Simulation summary

| formula | symmetry | lab value | theory | result |
|---|---|---|---|---|
| InF3 | R-3c | volume = 15.19 Å³/atom (diffraction) | r2SCAN+U | V/N 14.8 A^3/atom |
| bismuth mercury bromide Bi2HgBr4 | C2/m, No. 12 | - | r2SCAN+D4 | magnetization M 0.00 μ_B/atom |
| sodium chromium telluride NaCrTe2 | P-3m1, No. 164 | - | HSE06 | computed E_g (direct) 1.46 eV |
| scandium titanium vanadium silicide Sc3TiVSi3 | P-31m, No. 162 | - | PBE | magnetization M 0.00 μ_B/atom |